DFT results

Task: estimate the GGA-PBEsol result for cubic Al3Np in Pm-3m (+4.5% [110] uniaxial strain) (remark: not the ground state).
Answer: lowest zone-centre optic mode frequency (negative when imaginary) 161.8 1/cm

Task: estimate the GGA-PBEsol result for trigonal ScNaSe2 in P3m1 (remark: doubtful: the cell is unstable against strain in DFT).
Answer: C11 77.74 GPa, C12 26.04 GPa, C13 24.12 GPa, C33 86.51 GPa and C44 -12.72 GPa

Q: What does HSE give for orthorhombic Cu2GeTe3 (copper germanium telluride) in Imm2 (-0.5% [001] uniaxial strain)?
A: The near-Fermi-level density of states (DOS, window half-width ≈ 0.2 eV) is 0.073 states/eV per atom.

Task: estimate the DFT-LDA result for monoclinic Ga3In5P8 in C2/m (remark: doubtful: it includes the strain energy of another functional's geometry).
Answer: heat of formation -0.03 eV per atom

Q: What does r²SCAN give for Ti5Te4 in I4/m (at 1 GPa)?
A: The a is 10.15 angstrom, the cell length c is 3.736 angstrom, the calculated density is 6.464 g/cc, the avg. NN distance rNN is 2.786 angstrom, the minimum first-shell distance around Te is 2.773 angstrom and the longest Te–X distance (X = first-shell neighbor) is 2.897 angstrom.
Measurements on Ti5Te4 (Ti5Te4 type, I4/m) at ambient pressure find a = 10.16, c = 3.77 Å.

Q: What does GGA-PBEsol give for eta-Sn4Au in Ccce (+2% [010] uniaxial strain) (remark: doubtful)?
A: The strain-induced change in total energy is 1.126 meV/atom.

Task: estimate the GGA-PBEsol result for orthorhombic Ti2HfC in Cmmm.
Answer: cell volume per atom 15.2 A^3/atom

Task: estimate the r²SCAN result for monoclinic Sc4SeS4 in C2/m.
Answer: near-Fermi-level density of states (DOS, window half-width ≈ 0.2 eV) 0.450 states/eV per atom

Task: estimate the r²SCAN result for tetragonal Ga4Co3Mn in P4/mmm.
Answer: near-Fermi-level density of states (DOS, window half-width ≈ 0.2 eV) 0.369 states/eV per atom, spin polarisation in the vicinity of the Fermi level -3.21 % and highest spin magnetic moment among all atomic sites 2.907 Bohr magnetons

Q: What does r²SCANh give for Zn2HgTe3 in P1 (+1.2% uniaxial strain along [001])?
A: The theoretical smallest direct gap is 1.073 eV.

Task: estimate the rev-vdW-DF2 result for monoclinic SnTaZrS6 in Cm ((001)-plane biaxial strain: +0.5%).
Answer: cell volume per atom 21.9 A^3/atom

Q: What does HSE give for tetragonal SnGaCuSe4 in I-4?
A: The cell volume per atom is 25.4 A^3/atom.

Task: estimate the HSE06+D3(BJ) result for trigonal InSb4Te7 in P-3m1 ((0001)-plane biaxial strain: +1.6%).
Answer: near-Fermi-level density of states (DOS, window half-width ≈ 0.4 eV) 0.220 states/eV per atom

Task: estimate the GGA-PBEsol result for B3 beryllium sulfide ((111)-plane biaxial strain: +0.75%).
Answer: CBM effective mass 0.36 m_0

Q: What does LDA (VWN) give for rhombohedral TaS2 (tantalum disulfide) in R3m (6 GPa)?
A: The near-Fermi-level density of states (DOS, window half-width ≈ 0.2 eV) is 0.750 states/eV per atom and the Fermi-surface average of vF is 2.939 10⁵ m/s.

Q: What does GGA-PBEsol give for trigonal RhScBaO6 in P-31c?
A: The net magnetization is 0.22 Bohr magnetons per atom.

Task: estimate the HSE result for tetragonal FeIrCaP2 in I-4m2.
Answer: near-Fermi-level density of states (DOS, window half-width ≈ 0.2 eV) 0.206 states/eV per atom

Task: estimate the DFT-LDA result for Li2NiO2 in P-3m1 (spins parallel).
Answer: net magnetization 0.40 Bohr magnetons per atom

Task: estimate the rev-vdW-DF2 result for monoclinic Mo3S4Se2 in Cm (6 GPa).
Answer: cell volume per atom 17.0 A^3/atom

Task: estimate the optPBE-vdW result for L12 InAg3.
Answer: cell volume per atom 19.3 A^3/atom
Experimentally, it has a volume of 17.79 Å³/atom (diffraction).

Q: What does HSE give for 15R-zinc sulfide ([1-100], [11-20] shear strain component = +1.5%)?
A: The theoretical smallest direct gap is 3.414 eV.
When unstrained ZnS (zincblende, F-43m) is measured, the band gap is 3.54 eV (300 K, direct).

Task: estimate the DFT-LDA result for MnNiZn6 in I4/mmm.
Answer: net magnetization 0.00 Bohr magnetons per atom

Task: estimate the HSE result for CoTiCl6 in R-3 (on the lattice of MnTiCl6).
Answer: avg. NN distance rNN 2.369 angstrom and average distance from the Co site to its 6 nearest neighbors 2.499 angstrom

Q: What does MS0 give for tetragonal Zn2BeMg2Te5 in I-4m2 (-2.4% [110] uniaxial strain)?
A: The cell volume per atom is 29.0 A^3/atom.